{"compound": "WMo2Si6", "space_group": "C222, No. 21", "method": "HSE", "remark": "without LO-TO splitting", "highest Γ-point phonon frequency [1/cm]": 437}
{"compound": "CaF2-type CoSi2", "system": "-1% strain applied along the [111] axis", "method": "HSE", "volume [Å³/atom]": 12.3, "lab value": "unstrained CoSi2 (Fm-3m): volume = 12.87 Å³/atom (diffraction)"}
{"compound": "Ga3BP4", "space_group": "Pmm2, No. 25", "method": "GFN1-xTB (tight binding)", "elastic-constant Debye temperature T_D [K]": 427.9}
{"compound": "Al3CuLa3Si2", "space_group": "P-62m, No. 189", "method": "MS1", "volume [Å³/atom]": 21.8}
{"compound": "NbNiGe", "space_group": "I4/mmm", "method": "SOGGA11", "ΔE_f [eV/atom]": -0.50}
{"compound": "CdBeSe2", "space_group": "Pmc2_1, No. 26", "method": "GGA-PBEsol", "hole effective mass (harmonic mean over directions) [mₑ]": 0.360, "G_VRH [GPa]": 26.93, "aggregate Young's modulus Y (VRH) [GPa]": 70.69, "Poisson's ratio from the Hill-averaged bulk and shear moduli": 0.312, "polycrystalline P-wave velocity [km s⁻¹]": 4.314}
{"compound": "GaAuV4", "space_group": "Cmmm, No. 65", "method": "HSE", "volume [Å³/atom]": 14.1}
{"compound": "BeMg3Te4", "space_group": "I-42m", "method": "r²SCAN", "calculated bandgap energy [eV]": 2.90}